Calculated properties

| compound | space group | system | theory | remark | result | expt. |
|---|---|---|---|---|---|---|
| hexagonal-diamond Ge | No. 194 | substitutional indium, 1 in every 36 substituted | WC | doubtful: it includes the strain energy of another functional's geometry | ΔE_sub 0.65 eV | - |
| InCu₃O₂ | No. 166 | neutral vacancy on the indium sublattice, supercell of 24 atoms | PBE | - | near-Fermi-level density of states (DOS, window half-width ≈ 0.4 eV) 0.178 states/eV per atom | - |
| CaF2-type CoSi₂(111) slab | - | film 18.6 angstroms in thickness | PBE | - | mean nearest-neighbour distance 2.311 Å; film thickness (nucleus to nucleus) 16.89 Å; shortest interatomic distance d_min 2.292 Å | - |
| HfTi₂V₂N₅(001) slab | No. 71 | film 15.0 angstroms in thickness | PBEsol | - | mean nearest-neighbour distance 2.034 Å; film thickness (nucleus to nucleus) 13.55 Å; shortest interatomic distance d_min 1.953 Å | - |
| Sb4S3SeTe2 | - | sheet | HSEsol | - | theoretical maximum gap around the Fermi energy 1.059 eV; theoretical gap between the highest occupied and lowest unoccupied levels 1.059 eV | - |
| ZnGeO3 | C2/m | - | r2SCAN | - | theoretical energy gap 2.24 eV | - |
| ZnGeN₂ | No. 160 | - | PET-OMat-S+D3(BJ) (machine-learned potential) | - | volume 11.7 A^3/atom | ZnGeN2 (Pna21): volume = 11.40 Å³/atom (diffraction) |
| WSiGe | No. 65 | arsenic-on-silicon substitution, 1 in every 12 substituted | LDA | - | near-Fermi-level density of states (DOS, window half-width ≈ 0.4 eV) 0.216 states/eV per atom | - |
| RhCuAl4 | I422 | (100) surface, 9.1 Å film | PBE | - | γ_surf 1.45 J/m^2 | - |
| Ga2NAs | R3m | (11-20) surface, 3.6 Å film | r2SCAN | - | theoretical direct gap Eg,dir 2.535 eV | - |
| Na₂GeTeO₆ | No. 146 | - | rSCAN | doubtful: it includes the strain energy of another functional's geometry | E_f -1.72 eV/atom | - |
| Bi₂Sb₂S₃Te₃ | No. 8 | - | PBE+D3(BJ) | - | a 7.170 Å; b-axis length 4.131 Å; lattice parameter c 19.17 Å | - |
| LaLuAl₂O₆ | No. 146 | - | SevenNet-l3i5 (machine-learned potential) | - | incompressibility 164 GPa | - |
| Ta₂AsPO₁₀ | No. 5 | - | PBE | - | E_f -2.20 eV/atom | - |
| Nb₂CN | No. 164 | bismuth-on-niobium substitution, (0001)-oriented, in-plane biaxial strain of +2%, 1 of 18 sites doped | PBEsol | - | near-Fermi-level density of states (DOS, window half-width ≈ 0.4 eV) 0.378 states/eV per atom | - |
| CaN₂(100) slab | No. 139 | film 8.9 angstroms in thickness | PBEsol | - | γ_surf 0.67 J/m^2 | - |
| GeSi₂(001) slab | No. 12 | slab thickness 4.5 Å, H-passivated | PBE | - | slab thickness between the outermost non-H nuclei 3.558 Å; minimum pair distance r_min (H atoms omitted) 2.355 Å | - |
| OsRhAl₂(110) slab | No. 225 | film 8.4 angstroms in thickness | PBE | doubtful: it includes the strain energy of another functional's geometry | γ_surf 2.27 J/m^2 | - |
| fcc Co(110) slab | - | film 6.2 angstroms in thickness | r²SCAN+rVV10 | doubtful: it includes the strain energy of another functional's geometry | γ_surf 3.06 J/m^2 | Co (Fm-3m): mean surface energy = 1.95 J/m² (solid-vapour, near melting point) |
| NaMoO2 | R-3m | (11-20) surface, 5.7 Å film | PBEsol | - | E_vac − E_VBM 2.08 eV | - |
| GeSi₂N₄ | No. 6 | indium-on-germanium substitution (site 2 of 2), 1 in every 4 substituted | PBE | doubtful: it includes the strain energy of another functional's geometry | ΔE_sub 3.58 eV | - |
| KAlF₄(100) slab | No. 119 | film 14.6 angstroms in thickness | PBE | doubtful | shortest interatomic distance d_min 1.694 Å | - |
| MnBi₂Se₂Te₂ | No. 160 | 2D slab, 2-layer stack | PBE+D3(BJ) | - | magnetic moment 0.71 μ_B/atom | - |
| Ta₂VC₃ | No. 71 | - | LDA | - | volume 10.1 A^3/atom | - |
| wurtzite BeO | P63mc | (11-20) surface, 10.8 Å film | PBEsol | - | γ_surf 1.59 J/m^2 | - |
| ZrSnN₂Cl₂ | No. 25 | - | PBE+D3(BJ) | - | a 3.545 Å; b-axis length 4.110 Å; lattice parameter c 8.099 Å; ρ_calc 4.346 g/cm3; mean nearest-neighbour distance 2.278 Å; average distance from Sn to its 4 nearest neighbors 2.167 Å | - |
| Cr₃CoS₄Br₄ | - | 2D slab | r2SCAN | - | theoretical energy gap 0.55 eV | - |
| Pt2Mo-type VNi₂(110) slab | No. 71 | film 10.2 angstroms in thickness | revPBE | - | near-Fermi-level density of states (DOS, window half-width ≈ 0.2 eV) 0.920 states/eV per atom | - |
| ilmenite-type MnGeO₃ | No. 148 | boron-on-germanium substitution, 1 in every 8 substituted | r2SCAN | - | theoretical maximum gap around the Fermi energy 1.941 eV; theoretical gap between the highest occupied and lowest unoccupied levels 0.000 eV | - |
| rutile SnO₂ | No. 136 | - | PW91 | - | theoretical direct gap Eg,dir 0.996 eV | band gap = 3.54 eV (tetragonal, 300 K) |
| Ru₂FeSn(110) slab | No. 225 | film 6.5 angstroms in thickness | PBEsol | - | near-Fermi-level density of states (DOS, window half-width ≈ 0.2 eV) 1.076 states/eV per atom; spin polarisation near the Fermi level 10.35 %; maximum local spin moment 2.961 Bohr magnetons | - |
| Na4SiGeO6 | Cm | - | PBEsol | - | theoretical energy gap 3.18 eV | - |